{"compound": "Re₂Al", "space_group": "I4/mmm, no. 139", "method": "r2SCAN0", "volume [Å³/atom]": 13.9}
{"compound": "cubic Laves phase LaRu₂", "method": "RPBE", "volume [Å³/atom]": 19.5, "observed": "volume = 19.10 Å³/atom (diffraction)"}
{"compound": "KY(TeO₃)₂", "space_group": "Pnma, no. 62", "method": "PBEsol", "volume [Å³/atom]": 17.1, "observed": "volume = 17.39 Å³/atom (298 K, diffraction)"}
{"compound": "AlTi₄N₃", "space_group": "P6₃/mmc, no. 194", "method": "rVV10", "volume [Å³/atom]": 11.5, "observed": "volume = 11.33 Å³/atom (diffraction)"}
{"compound": "spinel HgCr₂S₄", "method": "revPBE+D3", "remark": "D3 may have made this false", "volume [Å³/atom]": 18.9}
{"compound": "α-Sm", "method": "vdW-DF2", "volume [Å³/atom]": 35.8, "observed": "volume = 33.12 Å³/atom (diffraction)"}
{"compound": "scheelite-type SrMoO₄", "space_group": "I4₁/a, no. 88", "method": "r2SCAN+D4", "volume [Å³/atom]": 14.5, "observed": "volume = 14.64 Å³/atom (298 K, diffraction)"}
{"compound": "IrSn₂", "space_group": "Fm-3m, no. 225", "method": "HSE06", "volume [Å³/atom]": 21.1, "observed": "volume = 21.22 Å³/atom (diffraction)"}